Simulation summary

- Hf<sub>2</sub>Au [I4/mmm, no. 139]: PBE density of states within about 0.2 eV of the Fermi level 0.363 states/eV per atom, mean Fermi velocity 4.848 10⁵ m/s
- α′-CoFe, at 15 GPa: PBE density of states within about 0.2 eV of the Fermi level 0.763 states/eV per atom, mean Fermi velocity 3.692 10⁵ m/s, largest spin moment on one atom 2.711 μB, Drude plasma energy (mean over directions) 6.433 eV, resistivity times mean free path, ρλ (mean over directions) 6.942 10⁻¹⁶ Ω m² [observed: CoFe (Pm-3m) at ambient pressure: ordered moment = 2.9 μB (for Fe)]
- Co<sub>4</sub>BC [I422, no. 97]: PBEsol (remark: doubtful) density of states within about 0.2 eV of the Fermi level 1.011 states/eV per atom
- PtPdGeSi [Pmc21]: revPBE density of states within about 0.2 eV of the Fermi level 0.281 states/eV per atom
- HfWTe<sub>8</sub> [P422, no. 89]: PBE density of states within about 0.2 eV of the Fermi level 0.281 states/eV per atom
- B20 MnSi, -1.5% biaxial strain in the (001) plane: revTPSS density of states within about 0.2 eV of the Fermi level 0.518 states/eV per atom, spin polarisation near the Fermi level -70.51 %, largest spin moment on one atom 1.052 μB [observed: unstrained MnSi (cubic B20, P213): ordered moment = 0.4 μB (for Mn, 0 K)]
- HfRuN<sub>2</sub> [P-6m2, no. 187], on the lattice of HfZrN2: PBE density of states within about 0.2 eV of the Fermi level 0.905 states/eV per atom
- Co<sub>2</sub>Ni<sub>2</sub>SiGe<sub>3</sub> [Pm, no. 6], -0.8% biaxial strain in the (001) plane: LDA density of states within about 0.2 eV of the Fermi level 0.363 states/eV per atom, energy relative to the unstrained cell 1.504 meV/atom, mean in-plane stress, positive in tension -2.468 GPa
- ordered PbGe<sub>0.25</sub>Sn<sub>0.75</sub> [P2, no. 3]: revTPSS density of states within about 0.2 eV of the Fermi level 0.190 states/eV per atom
- ordered Ta<sub>0.5</sub>Nb<sub>0.5</sub>Te<sub>2</sub> [P-6m2, no. 187]: optB88-vdW density of states within about 0.2 eV of the Fermi level 0.977 states/eV per atom
- Ga2SeTe2, sheet: PBE density of states within about 0.2 eV of the Fermi level 0.409 states/eV per atom, mean in-plane Young's modulus of the sheet 47.57 N/m
- MnCo<sub>2</sub> [P-3m1, no. 164]: PBE density of states within about 0.2 eV of the Fermi level 1.565 states/eV per atom, mean Fermi velocity 2.823 10⁵ m/s